## Na5Pd2Tl5 in C2/m, (31-2) surface
DFT (r2SCAN) results
WF: 2.65 eV

## BaGaPtSn2 in No. 107
r²SCAN, from the optical spectrum results
plasma frequency of the conduction electrons: 3.88 eV

## HgGa4Sb4Te in R3m
DFT (r2SCAN) results
r2SCAN phonon thermal conductivity in the a direction at 300 K from Boltzmann transport theory: 4.79 W m⁻¹ K⁻¹
component of the lattice thermal conductivity tensor along b at 300 K (DFT-r2SCAN, BTE): 4.79 W m⁻¹ K⁻¹
κ_L along c at 300 K (r2SCAN-BTE): 1.22 W m⁻¹ K⁻¹
Λ_50 at 300 K (phonon BTE, r2SCAN): 29.3 nm
r2SCAN-BTE orientationally averaged lattice thermal conductivity at 300 K in the isotopically pure limit: 3.65 W m⁻¹ K⁻¹
Γ_4ph/Γ_total of heat-carrying phonons at 300 K (r2SCAN, BTE): 21.9 %

## O10SnTi4 in No. 2
DFT (r2SCAN) results
bulk modulus K: 196 GPa

## Ga2SnTe in No. 122
strained cells' stresses (r²SCAN+rVV10) results
longitudinal elastic constant supplied to AMSET: 82 GPa

## CdInSbTe in R3m, (01-15) surface
r²SCAN+rVV10 results
remark: may be polar
surface energy: 0.60 J m-2

## Co2K6O5 in No. 136
r²SCAN+U results
E_form: -1.36 eV atom⁻¹

## Al5As3S3 in No. 8
r²SCAN+rVV10 results
bulk modulus K: 55 GPa

## Ga2Si2O7 in C2/c
r²SCAN+rVV10 results
bulk modulus K: 132 GPa

## InScSe3 in No. 36
HSE06+D3 results
calculated smallest direct band-gap energy E_g,dir: 2.11 eV
density: 5.21 g/cm^3
formation energy with respect to competing phases: 29 meV atom⁻¹

## HfSe5 in No. 63
r²SCAN+D4 results
density: 6.02 g/cm^3
formation energy with respect to competing phases: 27 meV atom⁻¹
DOS at E_F: 0.00 per eV per atom

## Th3Ru2Al4 in P-62m
DFT (r2SCAN) results
calculated bandgap: 0.00 eV

## C4O4Ru in No. 72
r²SCAN+rVV10 results
E_form: -0.69 eV atom⁻¹
experimental value: Ru3(CO)12 (P21/c): formation enthalpy -1920 kJ/mol (298 K, high-temperature microcalorimetry)

## Pd12Y3Zr in No. 123
Meep, on r²SCAN results
WGP ER (λ = 248 nm): 27.4 dB
wire-grid transmittance T at λ = 248 nm: 50 %

## Bi2Fe2H2O10Zn in No. 14
r²SCAN+U results
lowest optical phonon frequency at Γ: -86 cm⁻¹

## SrZnAs2O7 in P21/c
DFT (r2SCAN) results
r2SCAN phonon thermal conductivity in the a direction at 300 K from Boltzmann transport theory: 2.47 W m⁻¹ K⁻¹
component of the lattice thermal conductivity tensor along b at 300 K (DFT-r2SCAN, BTE): 2.18 W m⁻¹ K⁻¹
κ_L along c at 300 K (r2SCAN-BTE): 2.08 W m⁻¹ K⁻¹
Λ_50 at 300 K (phonon BTE, r2SCAN): 24.9 nm
r2SCAN-BTE orientationally averaged lattice thermal conductivity at 300 K in the isotopically pure limit: 2.15 W m⁻¹ K⁻¹
Γ_4ph/Γ_total of heat-carrying phonons at 300 K (r2SCAN, BTE): 7.2 %

## Al4BeCl2Na8O24Si7 in No. 81
hybrid DFT (HSE06) results
calculated bandgap: 5.91 eV

## GeHgO6Te in No. 149
DFT (r2SCAN) results
r2SCAN phonon thermal conductivity in the a direction at 300 K from Boltzmann transport theory: 7.69 W m⁻¹ K⁻¹
component of the lattice thermal conductivity tensor along b at 300 K (DFT-r2SCAN, BTE): 7.69 W m⁻¹ K⁻¹
κ_L along c at 300 K (r2SCAN-BTE): 3.42 W m⁻¹ K⁻¹
Λ_50 at 300 K (phonon BTE, r2SCAN): 13.4 nm
r2SCAN-BTE orientationally averaged lattice thermal conductivity at 300 K in the isotopically pure limit: 6.36 W m⁻¹ K⁻¹
Γ_4ph/Γ_total of heat-carrying phonons at 300 K (r2SCAN, BTE): 8.0 %

## Ba4Ge2Se3Te5 in No. 1
a photodiode's simulation (drift-diffusion, with HSE06's gap and AMSET on r²SCAN's bands) results
photodiode f_3dB: 0.83 GHz
product of 3 dB bandwidth and QE: 0.83 GHz
photocurrent density at saturation: 46.9 A/cm²
photodiode quantum efficiency (QE) at 355 nm: 100 %

## Ba3O4Zn in No. 36, light: 250, lifetime: 1, gap: HSE06, bands: semilocal
AMSET (on r²SCAN's bands) results
electron drift mobility in the PV cell: 39.0 cm2/V·s
hole mobility μ_p in the solar cell: 0.6 cm2/V·s

## Cu3MgSc2 in No. 164
DFT (r2SCAN) results
r2SCAN square-wire resistivity ρ (w = 8 nm, T = 300 K, any SOC correction included): 48.4 micro-ohm cm
τ_Drude (300 K, r2SCAN, SOC-corrected where applicable): 10.1 fs
ρ_ph(77 K) from Ziman's formula (r2SCAN, with any SOC correction): 5.45 micro-ohm cm
Drude plasma energy at the r2SCAN level, with any correction for the spin-orbit interaction: 3.99 eV
phonon-limited TCR at 300 K: 0.356 % per K
r2SCAN electrical resistivity anisotropy ratio (max/min, including any SOC correction): 1.04

## CrLu3Mg2S8 in No. 166
DFT (r2SCAN) results
calculated bandgap: 1.74 eV

## CrCuF6 in No. 148
DFT (r2SCAN) results
net magnetic moment μ: 0.12 μB per atom

## rhombohedral Ir3Te8
DFT (r2SCAN) results
density: 9.66 g/cm^3
formation energy with respect to competing phases: 26 meV atom⁻¹
atomisation energy per atom: 3.88 eV atom⁻¹
DOS at E_F: 0.30 per eV per atom

## Cd3Sc in No. 194
Meep, on r²SCAN results
WGP ER (λ = 365 nm): 29.5 dB
wire-grid transmittance T at λ = 365 nm: 65 %

## Mg3Nb2O8 in No. 15
r²SCAN+U results
low-frequency dielectric constant: 14.7

## CuZn2AlTe4 in I-42m
r²SCAN's bands fitted to HSE06's (with spin-orbit coupling) results
E_g of the adopted band structure in HSE06 with spin-orbit interaction: 2.19 eV

## C4Er3Ru in No. 71
DFT (r2SCAN) results
bulk modulus K: 171 GPa

## Sc3Te4 in No. 160
rev-vdW-DF2 results
density: 5.39 g/cm^3
formation energy with respect to competing phases: 75 meV atom⁻¹
DOS at E_F: 0.36 per eV per atom

## BaGe6N8 in No. 44
an optimally tuned hybrid (PBE-based, with a spin-orbit correction) results
calculated band gap indirectness (E_dir − E_g) from the optimally tuned hybrid: 0.36 eV

## Li4NH in I41/a, wavelength: 589
HSE06 with independent particles results
optical absorption coefficient at 589 nm (HSE06 bands): 0 per μm
ion-clamped IPA dielectric constant computed on HSE06 bands: 4.12
constringence from HSE06 hybrid-functional bands: 10.3

## Sr3Zn4Al2 in C2/m, (100) surface
DFT (r2SCAN) results
surface energy: 0.64 J m-2